{"compound": "CdHg2ZnTe4", "space_group": "Pmm2", "method": "r2SCAN+rVV10+SOC", "V/N [Å^3/atom]": 32.7}
{"compound": "SrMnRhAs2", "space_group": "F222", "method": "HSE", "remark": "doubtful: it relaxed to a cell whose proportions differ from the given one's by over 8%", "V/N [Å^3/atom]": 20.1}
{"compound": "HfSnS4", "space_group": "P-3m1", "system": "+0.5% biaxial strain in the (0001) plane", "method": "vdW-DF-cx", "V/N [Å^3/atom]": 22.2}
{"compound": "LaIr2B2N", "space_group": "I4/mmm", "system": "+1.6% [001] uniaxial strain", "method": "r2SCAN+rVV10+SOC", "V/N [Å^3/atom]": 12.8}
{"compound": "Co2PdSn4", "space_group": "R-3m", "system": "(0001) in-plane biaxial strain of +2.25%", "method": "r2SCAN+SOC", "V/N [Å^3/atom]": 19.3}
{"compound": "niobium(II) oxide", "space_group": "Pm-3m", "expt.": "volume = 12.44 Å³/atom (diffraction)", "method": "OFR2", "V/N [Å^3/atom]": 12.3}
{"compound": "Zr2N2Se", "space_group": "P6_3/mmc", "system": "(0001) in-plane biaxial strain of -1%", "method": "PET-OMAD-S+D3(BJ) (machine-learned potential)", "V/N [Å^3/atom]": 14.4}
{"compound": "NaAgCdS2", "space_group": "P3m1", "method": "PET-OMat-S (machine-learned potential)", "V/N [Å^3/atom]": 22.6}
{"compound": "Cs3KH4O4", "space_group": "P1", "method": "SevenNet-0 (machine-learned potential)", "V/N [Å^3/atom]": 18.3}
{"compound": "CaThI2Br4", "space_group": "C2", "method": "HSE06+D3(BJ)", "V/N [Å^3/atom]": 36.8}
{"compound": "NaC2O2", "space_group": "C2/m", "method": "GGA-PBEsol", "V/N [Å^3/atom]": 12.9}
{"compound": "hexagonal palladium monotelluride", "expt.": "volume = 21.17 Å³/atom (diffraction)", "method": "CHGNet 0.3.0 (machine-learned potential)", "V/N [Å^3/atom]": 22.0}
{"compound": "LiAlSe2", "space_group": "P-3m1", "method": "PET-MAD-S 1.6 (machine-learned potential)", "V/N [Å^3/atom]": 18.7}
{"compound": "Ir2CuAl", "space_group": "Fm-3m", "method": "r²SCAN", "V/N [Å^3/atom]": 13.2}
{"compound": "Sr3AsIBr2", "space_group": "P4/mmm", "method": "PET-MAD-S 1.6 (machine-learned potential)", "V/N [Å^3/atom]": 36.6}
{"compound": "SrOBr", "space_group": "C2/m", "method": "rVV10", "V/N [Å^3/atom]": 24.7}